First-principles data

We ran GFN1-xTB (tight binding) on S<sub>3</sub>Se<sub>5</sub>W<sub>4</sub> (space group Cm, #8) and found that its volume is 18.1 Å³ per atom.
We ran MACE-MPA-0+D3(BJ) (machine-learned potential) on AlInN<sub>2</sub> (space group I-42d, #122) and found that its volume is 12.6 Å³ per atom.
When BrNV (space group Cmmm, #65) (at 6 GPa) is calculated with PBE, the volume is 14.5 Å³ per atom.
We ran MACE-MPA-0+D3(BJ) (machine-learned potential) on HfN<sub>8</sub>Si<sub>5</sub> (space group R-3m, #166) and found that its volume is 9.1 Å³ per atom.
When CdHgTe<sub>2</sub> (space group P-6m2, #187) (at 0.5 GPa) is calculated with PBE, the volume is 35.2 Å³ per atom.
We ran LDA on F<sub>4</sub>NaY (space group R-3m, #166) (at 5 GPa) and found that its volume is 12.0 Å³ per atom.
As measured, PbSnO3 (Fd-3m) has a volume of 15.39 Å³/atom (diffraction). When cubic perovskite PbSnO3 (space group Pm-3m) is calculated with r2SCAN, the volume is 13.4 Å³ per atom.
When GeNi<sub>8</sub>Si<sub>7</sub> (space group Pm, #6) (+2.4% uniaxial strain along [001]) is calculated with PET-OMat-S (machine-learned potential), the volume is 12.4 Å³ per atom.
We ran SevenNet-l3i5 (machine-learned potential) on Al<sub>4</sub>MgO<sub>8</sub>Zn (space group Cm, #8) and found that its volume is 10.0 Å³ per atom.
We ran LDA on SrCaO2 (space group Pnma) and found that its volume is 15.0 Å³ per atom.
We ran optB88-vdW on Ge<sub>3</sub>SiSn<sub>4</sub> (space group Cm, #8) (+3% biaxial strain in the (001) plane) and found that its volume is 31.3 Å³ per atom.
When AsGaIn<sub>3</sub>PSb<sub>2</sub> (space group Pmm2, #25) is calculated with PBEsol, the volume is 29.1 Å³ per atom.
When Li8GeO6 (P63cm) is measured, the volume is 9.37 Å³/atom (diffraction). We ran rigid-ion Morse (force field) on Li8GeO6 (space group R-3) and found that its volume is 8.3 Å³ per atom.
We ran PBEsol on Ga<sub>4</sub>GeHfO<sub>14</sub>Si<sub>2</sub> (space group Cm, #8) and found that its volume is 11.5 Å³ per atom.
When Al4Te2SeS (space group P3m1) (+1.6% biaxial strain in the (0001) plane) is calculated with PET-OMat-S+D3(BJ) (machine-learned potential), the volume is 27.1 Å³ per atom.
When TiW (space group Cmmm, #65) is calculated with PBE, the volume is 16.2 Å³ per atom.
Experiment gives PtS (P42/mmc) a volume of 18.36 Å³/atom (diffraction). When tetragonal PtS is calculated with PET-OMat-S (machine-learned potential), the volume is 19.0 Å³ per atom.
We ran PBEsol on InCuO (space group C2/c) (at 4 GPa) and found that its volume is 16.3 Å³ per atom.
We ran PBE on C<sub>4</sub>Mo<sub>3</sub>Si<sub>2</sub>Ti<sub>3</sub> (space group P-3m1, #164) and found that its volume is 11.9 Å³ per atom.
We ran PET-OMAD-S (machine-learned potential) on Al<sub>3</sub>As<sub>4</sub>In (space group P2/m, #10) and found that its volume is 19.4 Å³ per atom.
When Ag<sub>2</sub>Au<sub>2</sub>FP (space group P4mm, #99) (at 10 GPa) is calculated with LDA, the volume is 14.9 Å³ per atom.
When N<sub>7</sub>Nb<sub>2</sub>Ti<sub>5</sub> (space group C2/m, #12) (+0.75% biaxial strain in the (010) plane) is calculated with PBE, the volume is 10.0 Å³ per atom.
When PtNi5 (space group Pmmm) is calculated with PET-OMat-S (machine-learned potential), the volume is 11.7 Å³ per atom.
We ran PBE on CN<sub>2</sub>Nb<sub>2</sub>Ta (space group C2/m, #12) (at 4 GPa) and found that its volume is 10.8 Å³ per atom.